{"formula": "rhombohedral cobalt tungsten fluoride (CoWF6)", "sg": "R-3, rhombohedral", "xc": "PBEsol", "minimum optical phonon frequency ω_min at the Γ point (imaginary modes negative) [1/cm]": 88.52}
{"formula": "CsAgAsCl6", "sg": "C2", "xc": "HSE03", "minimum optical phonon frequency ω_min at the Γ point (imaginary modes negative) [1/cm]": 25.10}
{"formula": "cubic Rh-Co compound Rh3Co", "sg": "Pm-3m, cubic", "xc": "PBEsol", "minimum optical phonon frequency ω_min at the Γ point (imaginary modes negative) [1/cm]": 152.4}
{"formula": "monoclinic lutetium indium oxide (LuInO3)", "sg": "P21/m, monoclinic", "xc": "PBEsol", "minimum optical phonon frequency ω_min at the Γ point (imaginary modes negative) [1/cm]": 66.63, "ε∞ (isotropic average)": 4.009, "directionally averaged long-wavelength refractive index": 2.002}
{"formula": "Th2As2Se", "sg": "P-3m1", "xc": "LDA+SOC", "minimum optical phonon frequency ω_min at the Γ point (imaginary modes negative) [1/cm]": 65.35}
{"formula": "rhombohedral Hg3S2Se", "sg": "R3m, rhombohedral", "xc": "r2SCAN", "minimum optical phonon frequency ω_min at the Γ point (imaginary modes negative) [1/cm]": 18.75}
{"formula": "triclinic Ti2Sr2Ba2Te7Se", "sg": "P1, triclinic", "case": "at 2 GPa", "xc": "MACE-MPA-0+D3(BJ) (machine-learned potential)", "minimum optical phonon frequency ω_min at the Γ point (imaginary modes negative) [1/cm]": 36.13}
{"formula": "tetragonal lanthanum silver mercury silicide (LaAg2HgSi)", "sg": "I4mm, tetragonal", "xc": "HSE06", "minimum optical phonon frequency ω_min at the Γ point (imaginary modes negative) [1/cm]": 56.79}
{"formula": "antiperovskite Sr3SnO", "sg": "Pm-3m", "case": "-1.2% biaxial strain in the (001) plane", "xc": "r2SCAN", "minimum optical phonon frequency ω_min at the Γ point (imaginary modes negative) [1/cm]": 84.74}
{"formula": "orthorhombic Cu3AsS4", "case": "+1% biaxial strain in the (100) plane", "xc": "r2SCAN", "minimum optical phonon frequency ω_min at the Γ point (imaginary modes negative) [1/cm]": 63.90}
{"formula": "KCuSe", "sg": "Cmcm", "case": "on the lattice of KCuS", "xc": "PBEsol", "minimum optical phonon frequency ω_min at the Γ point (imaginary modes negative) [1/cm]": 25.19, "ε∞ (isotropic average)": 4.388, "directionally averaged long-wavelength refractive index": 2.095}
{"formula": "scrutinyite-type SnO2", "case": "+1.6% biaxial strain in the (001) plane", "experiment": "unstrained SnO2 (P42/mnm): electronic permittivity = 4.05 (average over crystal directions); unstrained SnO2 (rutile, P42/mnm): refractive index = 2.006", "xc": "r2SCAN", "minimum optical phonon frequency ω_min at the Γ point (imaginary modes negative) [1/cm]": 143.8, "ε∞ (isotropic average)": 4.282, "directionally averaged long-wavelength refractive index": 2.069}